DFT results

NbAg in Pmma
functional: PET-OMAD-S (machine-learned potential)
formation energy: 0.29 eV/atom

WTaSiN in Pmm2
functional: r2SCAN+rVV10
remark: doubtful: it includes the strain energy of another functional's geometry
formation energy: -0.27 eV/atom

LaPbPI2 in P-6m2
functional: DFT (r2SCAN)
remark: doubtful: it includes the strain energy of another functional's geometry
formation energy: -0.75 eV/atom

Hf2VMoSi4 in Pmmm
functional: DFT-PBE
formation energy: -0.25 eV/atom

ZrTi2SnO8 in Imm2
functional: WC
formation energy: -2.87 eV/atom

BaCaTi2O6 in P4/mmm
functional: DFT-PBEsol
formation energy: -3.21 eV/atom

TaNbO5 in Pm
functional: DFT (r2SCAN)
remark: doubtful: it includes the strain energy of another functional's geometry
formation energy: -3.01 eV/atom

ZrTiCu2 in Amm2
functional: DFT-PBEsol
formation energy: -0.07 eV/atom

In2AlSbAs2 in P3m1
functional: PET-OMAD-S (machine-learned potential)
formation energy: -0.18 eV/atom

Sb2Te2S in R3m
functional: PBE+D3(BJ)
formation energy: -0.17 eV/atom

Pt3Al in P4/mbm
functional: DFT (r2SCAN)
remark: doubtful: it includes the strain energy of another functional's geometry
formation energy: -0.74 eV/atom
experiment: formation enthalpy = -280 kJ/mol (quoted from the de Boer 1988 and Pretorius 1991 compilations)

Cs2Au2Br3Cl3 in Fmm2
functional: DFT-PBEsol
formation energy: -1.07 eV/atom

PbSn in I-4m2
functional: rSCAN
remark: doubtful: it includes the strain energy of another functional's geometry
formation energy: 0.14 eV/atom

Mg3PAs in Pmm2
functional: DFT (LDA)
remark: doubtful: it includes the strain energy of another functional's geometry
formation energy: -0.58 eV/atom

Pb7S4Se3 in R-3m, R-3m configuration, 14% heteroatomic pairs
functional: DFT-PBE
formation energy: -0.63 eV/atom

H12CuGeN2O6 in P-1
functional: DFT (r2SCAN)
remark: doubtful: it includes the strain energy of another functional's geometry
formation energy: -0.88 eV/atom